Calculations on Na2AgCuF8 [P-1] with DFT (r2SCAN) yield a m_e* at 3° from [1−10] of 1.6 mₑ and a m_e* at 3° from [11−1] of 5.7 mₑ.
With DFT (r2SCAN), we obtain for Ag2PdF7 [C2/c] an effective electron mass at 6° to the c direction of 2.2 mₑ, an electron effective mass m_e* along the b direction of 9.2 mₑ and an electron mass in a direction 6° away from the perpendicular to the b–c plane of 14 mₑ.
Calculations on Sr3Pd2Au2Ge4 [Immm] with DFT (r2SCAN) yield a V/N of 22.7 Å³/atom.
Calculations on C15H12N4S [P-1] with r2SCAN+rVV10 yield a mean Bader atomic volume of carbon of 10.2 Å³, a mean Bader atomic volume of hydrogen of 6.2 Å³, a mean Bader atomic volume of nitrogen of 16.1 Å³ and a mean Bader atomic volume of sulfur of 34.0 Å³.
Calculations on the 121Sb Mössbauer spectrum of TiSbTe4 [C2/m] with r2SCAN+rVV10 yield an isomer shift (IS) at the Sb site relative to InSb of -4.19 mm/s, a Sb Mössbauer quadrupole coupling constant e²qQ of -2.28 mm/s, a main component V_zz of the EFG tensor at Sb of 5.20 ×10²¹ V/m² and an EFG asymmetry parameter η at the Sb site of 0.78.
Calculations on CaFe2C2 [Fddd] with DFT (r2SCAN) yield an incompressibility of 209 GPa.
With r2SCAN+rVV10, we obtain for C4H14CdCl4N2 [P2_1/c] a CBM effective mass of 0.82 mₑ.
Calculations on MnTeS [R-3m] with r2SCAN+rVV10 yield a DOS at the Fermi level (SOC included) of 0.30 per eV per atom.
Calculations on Rb3AcNp2O9 [P-3m1] with DFT (r2SCAN) yield an electron effective mass for density of states calculations of 8.6 mₑ, an effective conduction band density of states (300 K) of 6.4e+20 cm⁻³, an energy of the next same-spin conduction band above the lowest conduction band of 0.00 eV, a m_dh* of 39 mₑ, a hole effective density of states (Nv) at room temperature of 6.1e+21 cm⁻³ and an energy separation to the next valence band of the same spin of 0.36 eV.
With DFT (r2SCAN), we obtain for MgZr5Zn3 [P6_3/mcm] a V/N of 19.8 Å³/atom.
With r2SCAN+rVV10, we obtain for MnVTe4 [P2/m] a single-crystal elastic constant C46 of -6.4 GPa.
Calculations on SiSe [Cmc21] with r2SCAN+rVV10 yield a 3p-projected electron count per Si site in the occupied bands of 2.5, a 4p-projected electron count per Se site in the occupied bands of 4.4 and a VBM-referenced center of mass of the occupied Se 4p partial DOS of -3.46 eV.
With r2SCAN+rVV10 shifted to the HSE06 gap, we obtain for TlLaTeS [R-3m] a static index of refraction (electronic only) of 2.88, a high-frequency dielectric constant of 8.29, a real refractive index (589 nm) of 3.40, a birefringence in the long-wavelength limit of 0.053, an optical birefringence at 589 nm of 0.244 and a direct-transition absorption onset at α = 1 × 10⁴ cm⁻¹ of 2.32 eV.
Calculations on SrMg3Si3 [Cmcm] with DFT (r2SCAN) yield a d_NN(Si–Si) of 2.37 Å, a Mg–Si nearest-neighbor distance of 2.71 Å and a Sr–Si nearest-neighbor distance of 3.17 Å.
Calculations on C8H10O4 [P2_1/c] with r2SCAN+rVV10 shifted to the HSE06 gap yield a static index of refraction (electronic only) of 1.85, a high-frequency dielectric constant of 3.44, a real refractive index (589 nm) of 2.02, a birefringence in the long-wavelength limit of 0.404, an optical birefringence at 589 nm of 0.596 and a reciprocal dispersive power of 4.2.
Calculations on YSc4Rh5 [P4/mmm] with DFT (r2SCAN) yield a single-crystal elastic constant C11 of 225 GPa, a single-crystal elastic constant C12 of 91.5 GPa, a single-crystal elastic constant C13 of 110 GPa, a single-crystal elastic constant C33 of 213 GPa, a single-crystal elastic constant C44 of 51.5 GPa and a single-crystal elastic constant C66 of 50.8 GPa.
With r2SCAN+U shifted to the HSE06 gap, we obtain for Tl2InMoF6 [Pmmn] a direct-transition absorption onset at α = 1 × 10⁴ cm⁻¹ of 2.96 eV, a calculated blueshift of the absorption onset from the bandgap of 0.18 eV, a direct-transition absorption onset at α = 10 × 10⁴ cm⁻¹ of 3.42 eV, an α at 589 nm (direct transitions only) of 0.00 per μm and an ideal solar cell efficiency η (thickness L = 0.5 μm, direct absorption) of 4.9 %.
With r2SCAN shifted to the HSE06 gap + spin-orbit coupling, we obtain for BaBiIO6 [P312] a static index of refraction (electronic only) of 1.97, a high-frequency dielectric constant of 3.88, a real refractive index (589 nm) of 2.03, a birefringence in the long-wavelength limit of 0.151, an optical birefringence at 589 nm of 0.170 and a reciprocal dispersive power of 20.
With DFT (r2SCAN), we obtain for Ca2Ir3Ge4 [Cmce] a ρλ along the worst axis of 31.6 ×10⁻¹⁶ Ω m².
With r2SCAN+rVV10, we obtain for BaSnP2Se8 [P-3] a 5p-projected electron count per Ba site in the occupied bands of 6.0, a VBM-referenced center of mass of the occupied Ba 5p partial DOS of -12.72 eV, a 5s-projected electron count per Sn site in the occupied bands of 1.3, a VBM-referenced center of mass of the occupied Sn 5s partial DOS of -7.82 eV, a 5p-projected electron count per Sn site in the occupied bands of 2.0 and a 3p-projected electron count per P site in the occupied bands of 3.0.
Calculations on wurtzite ZnS [P63mc] with DFT (r2SCAN) yield a modulus of elasticity in shear of 35.3 GPa, an elastic modulus of 92.0 GPa, a ν of 0.30, a calculated density of 4.13 g/cm³, a B of 78.1 GPa and an A_U of 0.22. In the lab, it shows a shear modulus of 33.3 GPa (single crystal), a Young's modulus of 87.3 GPa (single crystal), a Poisson's ratio of 0.31 (single crystal), a density of 4.09 g/cm³ (wurtzite 2H, X-ray density) and a bulk modulus of 76.4 GPa (single crystal).
Calculations on V3OF7 [C222_1] with r2SCAN+U yield an electron effective mass for density of states calculations of 3.5 mₑ, an effective conduction band density of states (300 K) of 1.6e+20 cm⁻³, an energy of the next same-spin conduction band above the lowest conduction band of 0.00 eV, an energy offset to the CBM of the other spin channel of 1.31 eV, a hole mass of 11 mₑ and a m_dh* of 9.4 mₑ.
With DFT (r2SCAN), we obtain for LiBeP [P4/nmm] an energy separation between the two highest valence bands of 0.00 eV.
Calculations on LiZr3Ir4 [I4/mmm] with DFT (r2SCAN) yield a DOS at the Fermi level (SOC included) of 0.34 per eV per atom and a cohesive energy per atom with spin-orbit coupling (SOC) of 6.28 eV atom⁻¹.
With r2SCAN+rVV10, we obtain for Y4SnSbTe2 [P2/m] a free-carrier plasma energy without interband screening of 3.51 eV, a minimum unscreened ħω_p over polarizations of 3.46 eV, an energy of the lowest plasmon mode of 15.31 eV, an absorptance averaged over the solar spectrum in the opaque limit of 62 %, a light transmittance τ_v of a 10 nm layer of 40 % and a bandwidth of hyperbolic dispersion of 0.00 eV.
With DFT (r2SCAN), we obtain for LaAu6Si2 [P4/mmm] a d_NN(Si–Si) of 2.42 Å, an Au–Si nearest-neighbor distance of 2.51 Å, a d_NN(Au–Au) of 2.92 Å and a La–Au nearest-neighbor distance of 3.25 Å.
Calculations on FeAsO [P2_1/c] with DFT (r2SCAN) yield an incompressibility of 100 GPa.
Calculations on KSrCoCl5 [C2/c] with r2SCAN+U+rVV10 yield a Co–Cl nearest-neighbor distance of 2.28 Å, a Sr–Cl nearest-neighbor distance of 2.77 Å and a K–Cl nearest-neighbor distance of 3.00 Å.
With DFT (r2SCAN), we obtain for NiAuS2 [P6_3/mmc] a lightness in the CIE L*a*b* color space of 70, a CIELAB a* of -8, a CIELAB b* of 3 and a C* of 9.
With DFT (r2SCAN), we obtain for Ba4Sb2O9 [P63/m] an energy above hull (E_hull) of 0.0 meV atom⁻¹, an atomisation energy per atom of 5.07 eV atom⁻¹, a calculated density of 5.86 g/cm³ and a heat of formation with spin-orbit effects included of -2.480 eV atom⁻¹.
Calculations on NiGeS3 [Amm2] with r2SCAN+rVV10 yield an energy above hull (E_hull) of 124 meV atom⁻¹, an atomisation energy per atom of 3.96 eV atom⁻¹ and a calculated density of 3.03 g/cm³.
With r2SCAN+rVV10 shifted to the HSE06 gap, we obtain for Ba4GeP4 [P4_2/nmc] a refractive index at 589 nm (E ⊥ c) of 3.21 and a refractive index for 589 nm light polarised parallel to the c-axis of 3.36.